First-principles data

Calculations on AlGa2LuO6 (space group #8) (biaxial ε∥ = -1.5%, (001) plane) with PET-OMAD-S (machine-learned potential) yield an average volume per atom of 11 Å3/atom. Calculations on Co7Ge4 (space group #187) (biaxial ε∥ = +1.5%, (0001) plane) with DFT (LDA) yield an average volume per atom of 12 Å3/atom. With MACE-MPA-0 (machine-learned potential), we obtain for Ni2PAs (space group #38) (ordered, space group Amm2, 50% unlike pairs) an average volume per atom of 14 Å3/atom. With SCAN, we obtain for YIn2AlO6 (space group R3) (+0.8% uniaxial strain along [0001]) an average volume per atom of 12 Å3/atom. Calculations on CsCl-type RuTi with DFT-PBE yield an average volume per atom of 15 Å3/atom. Measurements on it find a volume of 14.42 Å³/atom (diffraction). With Stillinger-Weber (force field), we obtain for zincblende mercury(II) selenide (space group #216) (biaxial ε∥ = +2.4%, (111) plane) an average volume per atom of 29 Å3/atom. In the lab, unstrained HgSe (F-43m) shows a volume of 28.07 Å³/atom (diffraction). With DFT-PBEsol, we obtain for Ta3CN2 (space group #44) (biaxial ε∥ = +2%, (001) plane) an average volume per atom of 12 Å3/atom. With PET-OMat-S (machine-learned potential), we obtain for SnGaCu (space group #107) an average volume per atom of 19 Å3/atom. Calculations on TiGe (space group #194) with DFT-PBE yield an average volume per atom of 18 Å3/atom. With DFT-PBE, we obtain for SnCoN2 (space group #156) an average volume per atom of 13 Å3/atom. Calculations on bcc wolfram (biaxial ε∥ = -3%, (001) plane) with GFN1-xTB (tight binding) yield an average volume per atom of 17 Å3/atom. Experimentally, unstrained W (Im-3m) has a volume of 15.85 Å³/atom (diffraction). Calculations on eulytine (bismuth orthosilicate) (under uniaxial strain of +0.8% in the [001] direction) with PET-MAD-S 1.6 (machine-learned potential) yield an average volume per atom of 14 Å3/atom. Measurements on unstrained Bi4Si3O12 (I-43d) find a volume of 14.28 Å³/atom (diffraction).